| Compound | Symmetry | System | measured | Method | Remark | Result |
|---|---|---|---|---|---|---|
| Ta3NbO10 | Pm | +0.5% uniaxial strain along [001] | - | GGA-PBE | - | distance from O to its farthest first-shell neighbor 2.236 angstrom; average lateral strain -0.144 % |
| SnGeSSe | - | 2D form | - | HSE06@PBE | doubtful: the k-points may have missed a band edge, or a crossing of bands | calculated band gap 1.33 eV |
| rhombohedral ordered Cd0.5Zn0.5Te | No. 160 | +2.25% shear strain between [1-100] and [11-20] | - | SevenNet-l3i5 (machine-learned potential) | - | strain energy 0.890 meV per atom; stress in shear 0.385 GPa |
| In5PAs4 | I-4 | - | - | r2SCAN+D3(BJ)-ATM | - | formation enthalpy -0.37 eV/atom |
| rhombohedral NaAgClBr | No. 160 | +0.75% biaxial strain in the (0001) plane | - | RPBE | - | V/N 26.7 Å3/atom |
| hexagonal MnBi | No. 194 | -2.25% biaxial strain in the (11-20) plane | - | DFT-LDA | - | V/N 19.8 Å3/atom |
| CsCl-type RbI | No. 221 | +1% biaxial strain in the (001) plane | RbI (Fm-3m): highest zone-centre phonon = 76 cm⁻¹ (film, far-infrared transmission) | PET-MAD-S 1.6+D3(BJ) (machine-learned potential) | without LO-TO splitting | maximum zone-center phonon frequency (no LO-TO splitting) 67 cm⁻¹ |
| tetragonal Ba2SrTi3O9 | No. 123 | - | - | SevenNet-l3i5 (machine-learned potential) | - | V/N 12.8 Å3/atom |